Computed values

Q: What does r2SCAN meta-GGA give for trigonal LiNbO<sub>3</sub> (under biaxial strain of -0.5% in the (11-20) plane) (remark: without LO-TO splitting)?
A: The top optical phonon is 892 cm-1.
When unstrained LiNbO3 (R-3) is measured, the highest zone-centre phonon is 738 cm⁻¹ (powder, Raman scattering).

Task: estimate the HSE06 hybrid DFT result for tetragonal In2 Rh1 [No. 140] (remark: without LO-TO splitting).
Answer: top optical phonon 231 cm-1